Simulation summary

We ran r²SCAN on Ga2HgSe3 (P21/m) and found that its average volume per atom is 32 A^3/atom.
In the lab, CdBaS2 (Pnma) shows a volume of 26.38 Å³/atom (diffraction). We ran r²SCAN+rVV10 on CdBaS2 (Pnma) and found that its average volume per atom is 26 A^3/atom.
When CaTh3P4 (Cmmm) is calculated with r²SCAN+rVV10, the average volume per atom is 25 A^3/atom.
We ran r²SCAN+rVV10 on Pt2InSb (P-6m2) and found that its average volume per atom is 20 A^3/atom.
When FeZnLa2O6 (C2/m) is calculated with r²SCAN, the average volume per atom is 12 A^3/atom.
When Mn6Zn2CN (P4/mmm) is calculated with r²SCAN, the average volume per atom is 13 A^3/atom.
We ran r²SCAN on Al8Ni4Mg (I4/mmm) and found that its average volume per atom is 14 A^3/atom.
We ran r²SCAN+U on AlFeSr2O6 (Fm-3m) and found that its average volume per atom is 11 A^3/atom.
When Cu2MgSiS4 (Pmn21) is measured, the volume is 18.83 Å³/atom (293 K, diffraction). When Cu2MgSiS4 (Pmn21) is calculated with r²SCAN, the average volume per atom is 19 A^3/atom.
Measurements on CuInS2 (I-42d) find a volume of 21.22 Å³/atom (diffraction). We ran r²SCAN+rVV10 on roquesite (copper indium disulfide) and found that its average volume per atom is 21 A^3/atom.
When Sc2SiSe (R-3m) is calculated with r²SCAN, the average volume per atom is 21 A^3/atom.
We ran HSE06+D3 on GaZn2O2N (Cmc21) and found that its average volume per atom is 11 A^3/atom.